Computed values

PF₃ (Cm, #8) by r2SCAN+rVV10 -> volume per atom 16 Å³/atom
CdZnGe₂As₄ (I4̄, #82) by HSE06 -> volume per atom 24 Å³/atom
NiCu₇ (Fm3̄m, #225) by r²SCAN -> volume per atom 11 Å³/atom
Na₆ZnO₄ (P6₃mc, #186) by r²SCAN -> volume per atom 13 Å³/atom
Ni₁₂Al₆Sb (R3̄, #148) by r²SCAN -> volume per atom 12 Å³/atom
Hf8S (P-62m) by PBEsol -> volume per atom 20 Å³/atom
MoB₄ (R3̄m, #166) by r2SCAN+rVV10 -> volume per atom 8 Å³/atom
Sb2O3 (P42/nmc) by r²SCAN -> volume per atom 17 Å³/atom; vs observed: Sb2O3 (Fd-3m): volume 17.10 Å³/atom (diffraction)
YCrB₄ (Pbam, #55) by r2SCAN+rVV10 -> volume per atom 10 Å³/atom; vs observed: volume 9.87 Å³/atom (diffraction)
TiSi₃₉C₄₀ (Pm, #6) by HSE06 -> volume per atom 10 Å³/atom
CdZnHf2N4 (P3m1) by r2SCAN+rVV10 -> volume per atom 13 Å³/atom
Bi₂FeTa₃O₁₂ (Pc, #7) by r2SCAN+U -> volume per atom 13 Å³/atom
Si₇Se₁₂S₂ (I4̄2d, #122) by HSE06 -> volume per atom 32 Å³/atom
AgSbTe (C2/m, #12) by r2SCAN+rVV10 -> volume per atom 28 Å³/atom
Zn2VN3 (Imm2) by r²SCAN -> volume per atom 11 Å³/atom
LaMgP2 (P21/c) by r²SCAN -> volume per atom 24 Å³/atom
TiNbMoSb₂Te₅ (Cm, #8) by r2SCAN+rVV10 -> volume per atom 23 Å³/atom
MgTi₂O₄ (P4₁, #76) by r2SCAN+U -> volume per atom 11 Å³/atom
SrGa2As2O (R3m) by r2SCANh -> volume per atom 21 Å³/atom
Hf₄C₃Cl₂ (P3̄m1, #164) by r²SCAN -> volume per atom 16 Å³/atom
Ti₄P₃S (P3̄m1, #164) by r²SCAN -> volume per atom 15 Å³/atom
LiMg3Be7BN8 (P3m1) by HSE06 -> volume per atom 7 Å³/atom
Cs4Be2SnGeTe8 (F222) by r2SCAN+rVV10 -> volume per atom 40 Å³/atom
Cs₂CdSnTe₄ (I4̄2m, #121) by r2SCAN+rVV10 -> volume per atom 39 Å³/atom
LaCu₄Ti₂TaO₁₂ (P1̄, #2) by r2SCAN+U -> volume per atom 11 Å³/atom
Pd₂Ga₂O₇ (C2/m, #12) by r²SCAN -> volume per atom 13 Å³/atom
Nb₁₂SnGe₃ (Fm3̄, #202) by r²SCAN -> volume per atom 17 Å³/atom
AlGe2Si2As (P3m1) by r²SCAN -> volume per atom 22 Å³/atom
Cu₂GaAlSe₄ (I4̄, #82) by r²SCAN -> volume per atom 22 Å³/atom
NaSi₃As₃ (Pbam, #55) by r2SCAN+rVV10 -> volume per atom 23 Å³/atom
Mg₅CdS₆ (C2/m, #12) by HSE06 -> volume per atom 18 Å³/atom
MgSb₂S₄ (Pnma, #62) by r2SCAN+rVV10 -> volume per atom 23 Å³/atom